DFT results

formula; symmetry; system; experiment; theory; remark; result
monoclinic RuCoNi2; #12; -; -; PBEsol; doubtful: it includes the strain energy of another functional's geometry; enthalpy of formation 0.14 eV/atom
rhombohedral La2PbZrO6; #148; -; -; PBEsol; -; "lowest zone-center optical phonon frequency (negative if imaginary) 76.50 1/cm; mean high-frequency relative permittivity 5.321; directionally averaged long-wavelength refractive index 2.307; extraordinary minus ordinary refractive index -0.117"
orthorhombic Ba2ZrTiO6; #25; -; -; LDA; -; theoretical minimum direct energy gap 2.617 eV
monoclinic HfRu2NiSi4; #6; -; -; r2SCAN; -; average Ru-site bond length (10 nearest neighbors) 2.677 Å
Li3InGa2S6; -; 2D form; -; r2SCAN+rVV10; -; valence band maximum below the vacuum level 7.25 eV
rocksalt carborundum; #225; -; SiC (R3m): volume = 10.33 Å³/atom (diffraction); PBE; -; volume per atom 8.3 A^3/atom
BaPbTi2O6; P4/mmm; on the lattice of SrPbTi2O6; -; rSCAN; -; theoretical minimum direct energy gap 2.262 eV
GeSb2STe3; -; 2D form, +1.6% uniaxial strain along a shortest lattice vector, other dimensions held; -; HSE06; doubtful; valence band maximum below the vacuum level 4.65 eV
monoclinic ZrTiSi4; #12; -0.5% biaxial strain in the (010) plane; -; PBEsol; -; "density of states N(E) averaged over approximately EF ± 0.4 eV 0.289 states/eV per atom; E(ε) − E(0) 0.602 meV per atom; average in-plane stress (σxx + σyy)/2 (tensile > 0) -1.266 GPa"
trigonal Bi2Te; #164; -0.75% biaxial strain in the (0001) plane; -; PBE; -; volume per atom 35.3 A^3/atom
Ag2CuSn; Pmn21; +0.8% biaxial strain in the (100) plane; -; PBEsol; -; "length of lattice vector a 4.561 Å; lattice constant b 5.016 Å; lattice parameter c 5.905 Å; calculated density 9.785 g/cm³; mean NN distance 2.809 Å; minimum distance from Cu to its nearest neighbors 2.805 Å"
tetragonal Al2AsSb; #115; +2% uniaxial strain along [110]; -; PBE; -; "E(ε) − E(0) 2.192 meV per atom; stress along the uniaxial loading direction (positive for tension) 1.329 GPa"
rhombohedral Y2CO; #166; -; -; PBE; -; enthalpy of formation -1.76 eV/atom
hexagonal NiNbS4; #187; +2.4% biaxial strain in the (0001) plane; -; PBE; -; density of states N(E) averaged over approximately EF ± 0.2 eV 0.533 states/eV per atom
hexagonal WRh; #187; -; -; LDA; -; "c13 214.1 GPa; c33 605.3 GPa; c44 149.3 GPa; νH 0.337; longitudinal sound speed in the polycrystalline material 5.454 km/s; shear sound speed (polycrystalline) 2.706 km/s"
tetragonal Ta2Nb2CN3; #123; at 4 GPa; -; r2SCAN; -; density of states N(E) averaged over approximately EF ± 0.2 eV 0.447 states/eV per atom